{"formula": "Li2AuIn", "sg": "F-43m", "case": "at 5 GPa", "xc": "r2SCAN", "volume [Å³/atom]": 15.8, "experiment": "Li2AuIn (F-43m) at ambient pressure: volume 16.90 Å³/atom (diffraction)"}
{"formula": "copper", "xc": "r2SCAN", "bulk modulus [GPa]": 163, "experiment": "bulk modulus 137.8 GPa"}